Q: What does LDA give for tetragonal Ga1 Ge1 Na1 O4 (I-4, tetragonal) (remark: doubtful: it includes the strain energy of another functional's geometry)?
A: The ΔE_f is -2.05 eV per atom.

Q: What does HSE06 give for hexagonal C2 N3 Nb3 Ta2 (P-6m2, hexagonal)?
A: The ΔE_f is -0.88 eV per atom.

Q: What does PBEsol give for monoclinic intermetallic AuSn (P2_1/m, monoclinic)?
A: The ΔE_f is -0.19 eV per atom.
Measurements on AuSn (P63/mmc) find a formation enthalpy of -30.51 kJ/mol, or -0.1581 eV/atom (273 K, liquid-metal solution calorimetry).

Task: estimate the PBEsol result for tetragonal intermetallic Er2PdAg (P4/mmm, tetragonal).
Answer: ΔE_f -0.63 eV per atom

Q: What does WC give for Mn3Si (Pm-3n) (remark: doubtful: it includes the strain energy of another functional's geometry)?
A: The ΔE_f is -0.30 eV per atom.
In experiments on Mn3Si (Fm-3m), the formation enthalpy is -25.6 kcal/mol (298 K).

Task: estimate the vdW-DF2 result for trigonal iron gallium oxide FeGa2O4 (P-3m1, trigonal) (remark: doubtful: it includes the strain energy of another functional's geometry).
Answer: ΔE_f -1.70 eV per atom

Task: estimate the LDA result for Mo3C2 (R-3c).
Answer: ΔE_f -0.15 eV per atom
Experiment gives Mo3C2 (phase not stated) a formation enthalpy of -64 kJ/mol.

Q: What does PET-MAD-S 1.6 (machine-learned potential) give for orthorhombic Al3 As3 Ga1 P1 (Pmm2, orthorhombic)?
A: The ΔE_f is -0.60 eV per atom.

Task: estimate the LDA result for monoclinic lead tin zinc selenide PbSn2ZnSe4 (Cm, monoclinic).
Answer: ΔE_f -0.45 eV per atom

Q: What does TM give for monoclinic Br3 Cl1 Ge2 Y4 (Cm, monoclinic) (remark: doubtful: it includes the strain energy of another functional's geometry)?
A: The ΔE_f is -1.68 eV per atom.

Task: estimate the SevenNet-0 (machine-learned potential) result for cubic strontium hafnium oxide Sr6HfO8 (Fm-3m, cubic).
Answer: ΔE_f -2.97 eV per atom

Task: estimate the r2SCAN result for orthorhombic B2 Ca1 Se4 (Cccm, orthorhombic).
Answer: ΔE_f -0.77 eV per atom